We ran PBEsol+D3(BJ) on Ga2AlPN2 (Imm2) (remark: doubtful: it includes the strain energy of another functional's geometry) and found that its formation energy from the elements is -0.55 eV/atom.

We ran RPA@PBEsol on Co2NiRu5 (I4/mmm) (remark: doubtful: it includes the strain energy of another functional's geometry) and found that its formation energy from the elements is 0.19 eV/atom.

When LiIn2NbO6 (R3) is calculated with SevenNet-0+D3(BJ) (machine-learned potential), the cell volume per atom is 12.2 Å³/atom.

When Ca3MgCu2 (P4/mmm) (+0.5% biaxial strain in the (100) plane) is calculated with DFT-LDA, the cell volume per atom is 23.1 Å³/atom.

When CSe2 (Cmce) (under 4.5 GPa pressure) is calculated with HSE06+D3, the c-axis length is 8.712 angstrom, the crystal density is 4.207 g/cm3, the mean distance to the closest neighbouring atom is 1.685 angstrom, the shortest C nearest-neighbour distance is 1.685 angstrom, the longest C bond length in the first coordination shell is 1.685 angstrom and the ΔV/V0 is -32.39 %.

When Al6O12W (R-3) (under 6 GPa pressure) is calculated with r2SCAN meta-GGA, the static dielectric constant κ is 18.7.

We ran PBE0 on Pb2SSe2Sn (P-3m1) and found that its calculated direct band gap is 0.963 eV.

When Br2CdCl2Li2 (Cmmm) is calculated with HSE06 hybrid DFT, the electron effective mass m* is 0.34 m_0.

We ran DFT (PBEsol) on Ba2O6SbY (R-3) and found that its cell volume per atom is 14.8 Å³/atom.

We ran DFT (PBEsol) on Ni2PtW (I-4m2) and found that its direction-averaged ρλ is 11.43 10⁻¹⁶ Ω m², its ρλ perpendicular to the c-axis is 8.835 10⁻¹⁶ Ω m², its product of resistivity and electron mean free path along the c direction is 27.73 10⁻¹⁶ Ω m², its Poisson's ratio from the Hill-averaged bulk and shear moduli is 0.327, its speed of sound (longitudinal, polycrystalline) is 5.239 km/s and its polycrystalline transverse sound velocity is 2.654 km/s.

When BiK3O9Ta2 (P-3m1) (biaxially strained by +2.25% in the (0001) plane, cell otherwise fixed) is calculated with r2SCAN meta-GGA, the softest optical mode frequency at q = 0 (negative if unstable) is 85.49 cm⁻¹.

We ran AM05 on cubic InN ((001) in-plane biaxial strain of +0.8%) and found that its elastic strain energy is 0.838 meV atom⁻¹ and its average in-plane normal stress (+ tensile, − compressive) is 1.027 GPa.

We ran r2SCAN meta-GGA on BIn2N4Sc (C2/m) and found that its cell volume per atom is 11.0 Å³/atom.

When NbSi2Ti (Immm) is calculated with MACE-MPA-0 (machine-learned potential), the G_VRH is 68.93 GPa, the VRH-averaged elastic modulus E is 181.6 GPa, the Poisson's ratio from the Hill-averaged bulk and shear moduli is 0.317, the speed of sound (longitudinal, polycrystalline) is 6.919 km/s, the polycrystalline transverse sound velocity is 3.579 km/s and the elastic-constant Debye temperature TD is 481.6 K.

When Al3W (Pmm2) is calculated with HSE06 hybrid DFT, the DOS near EF (about ±0.2 eV) is 0.252 states/eV per atom and the mean Fermi velocity ⟨vF⟩ is 6.333 10⁵ m/s.

We ran r2SCAN meta-GGA on AlAs3B2 (I-4m2) (under 10 GPa pressure) and found that its lattice parameter a is 3.464 angstrom, its c-axis length is 15.32 angstrom, its crystal density is 4.937 g/cm3, its mean distance to the closest neighbouring atom is 2.113 angstrom, its shortest Al nearest-neighbour distance is 2.331 angstrom and its longest Al bond length in the first coordination shell is 2.331 angstrom.

When GdSc3In2N6 (P3m1) is calculated with r2SCAN meta-GGA, the formation energy from the elements is -1.36 eV/atom.

In the lab, NbS (P-6m2) shows a volume of 15.55 Å³/atom (diffraction). We ran rMS-RPBEl on NbS (Pm-3m) and found that its cell volume per atom is 18.6 Å³/atom.

We ran r2SCAN-L on MoO8SiY2 (I-4) (remark: doubtful) and found that its direction-averaged hole mass mh (harmonic mean) is 4.403 m_0.

As measured, unstrained BaO3Zr (Pm-3m) has a static permittivity of 40 (ceramic, at 7 GHz). We ran DFT (PBEsol) on cubic BaO3Zr ([001] axis strained uniaxially by +1%) and found that its static dielectric constant κ is 83.0.

We ran r2SCAN meta-GGA on Sc4SnO8 (C2/m) and found that its average distance from the Sn site to its 6 nearest neighbors is 2.084 angstrom.

We ran PET-OMAD-S+D3(BJ) (machine-learned potential) on As4OS3 (P1) ((001) in-plane biaxial strain of -3%) and found that its softest optical mode frequency at q = 0 (negative if unstable) is 34.05 cm⁻¹.

We ran DFT (PBEsol) on IrNb8 (I4/mmm) and found that its softest optical mode frequency at q = 0 (negative if unstable) is 104.5 cm⁻¹.

We ran DFT (PBEsol) on Ga2MgSSeTe2 (P1) and found that its incompressibility is 34 GPa.